At the PET-MAD-S 1.6 (machine-learned potential) level, Ti2NbCu6 (space group P6/mmm) shows a lowest ω_opt(Γ) (< 0 if imaginary) of 16.85 cm⁻¹.

According to MACE-MPA-0 (machine-learned potential), V4Pd (space group Fmmm, no. 69) (at 12 gigapascals) has a Voigt–Reuss–Hill shear modulus of 60.04 GPa, a Young's modulus (Voigt–Reuss–Hill average) of 166.6 GPa, a ν (Hill average) of 0.387, an aggregate compressional wave velocity VP of 6.400 km/s, a transverse acoustic velocity vT in polycrystalline form of 2.745 km/s and a θD from the mean sound velocity of 393.5 K.

According to DFT (PBEsol), TiPdNiGa (space group F-43m, no. 216) has a cell volume per atom of 13.6 Å^3/atom.

According to DFT (PBEsol), ScBiS3 (space group P-1, no. 2) has a formation enthalpy of -1.12 eV/atom.

According to MS1, Ti2Co3NiSi4 (space group C222, no. 21) has a D(E) averaged from about 0.2 eV below to about 0.2 eV above EF of 0.538 states/eV per atom.

According to HSE06 hybrid DFT, Ca8Te3SeF8 (space group C2/m, no. 12) (cell parameters taken from Ca8Te3SeH8) has a calculated bandgap of 2.61 eV.

According to HSE06 hybrid DFT, MoMnCl5 (space group C2/c, no. 15) has a total magnetic moment per atom of 0.29 μ_B/atom.

According to r2SCAN meta-GGA, Ba2TiSnS6 (space group P4mm, no. 99) (-2.4% (001) biaxial strain) has a cell volume per atom of 25.7 Å^3/atom.

At the MACE-MPA-0 (machine-learned potential) level, SrZn2YTe4 (space group P2/m) shows a formation enthalpy of -0.85 eV/atom.

At the SG4 level, ZnHg2STe2 (space group P3m1) shows a lowest ω_opt(Γ) (< 0 if imaginary) of 16.06 cm⁻¹.

According to GW (G₀W₀@r2SCAN), W3MoO12 (space group I4mm, no. 107) (-2.4% uniaxial strain parallel to [100]) has a calculated bandgap of 1.14 eV.

According to r2SCAN+rVV10, In2CuGeO5 (space group P3m1, no. 156) has a mass density of 6.732 g cm⁻³, an average nearest-neighbor distance of 2.126 angstrom, an a-axis length of 3.294 angstrom, a lattice parameter c of 11.70 angstrom and a ⟨dNN⟩ (In site, 3-fold coordination) of 2.062 angstrom.

According to HISS, YP (space group Cmcm) has a D(E) averaged from about 0.2 eV below to about 0.2 eV above EF of 0.024 states/eV per atom.

At the MACE-MPA-0 (machine-learned potential) level, K2TlPO4 (space group Imm2) shows a Voigt–Reuss–Hill shear modulus of 11.75 GPa, a Young's modulus (Voigt–Reuss–Hill average) of 31.41 GPa, a ν (Hill average) of 0.337, an aggregate compressional wave velocity VP of 3.332 km/s, a transverse acoustic velocity vT in polycrystalline form of 1.652 km/s and a θD from the mean sound velocity of 209.8 K.

At the SevenNet-0 (machine-learned potential) level, CoCu4Al2 (space group R-3m) shows a cell volume per atom of 12.5 Å^3/atom.

According to DFT (PBEsol), CsLuZnF6 (space group P312, no. 149) has a formation enthalpy of -3.16 eV/atom.

At the HSE06+D3(BJ) level, HfZrTiS3Se3 (space group Cm) shows a calculated bandgap of 0.90 eV.

At the MACE-MPA-0 (machine-learned potential) level, Nb7Cr (space group I4/mmm, no. 139) shows a cell volume per atom of 17.3 Å^3/atom.

At the HSE06 hybrid DFT level, MnTe2 (space group Fd-3m) shows a largest atomic spin magnetic moment of 3.982 μ_B. When MnTe2 (cubic, Pa-3) is measured, the ordered moment is 5 μB (for Mn, 4.2 K).

At the HSE06 hybrid DFT level, HfNb3N2 (space group P4mm, no. 99) shows a cell volume per atom of 13.6 Å^3/atom.

According to r2SCAN meta-GGA, Ta3VC2P2 (space group P-3m1, no. 164) has a calculated bandgap of 0.00 eV.

At the r2SCAN meta-GGA level, LiYbAu2P2 (space group P-3m1, no. 164) shows a cell volume per atom of 18.5 Å^3/atom.

According to HSE06+D3, SbSBr (space group P3m1) has a calculated direct gap Eg,dir of 2.016 eV and a median of the optical transition energies of 4.897 eV. As measured, SbSBr (Pnma) has a band gap of 2.2 eV.

At the PET-OMat-S (machine-learned potential) level, Li3GaTe4 (space group I-42m, no. 121) (remark: without LO-TO splitting) shows a top zone-centre optical mode of 382 cm⁻¹.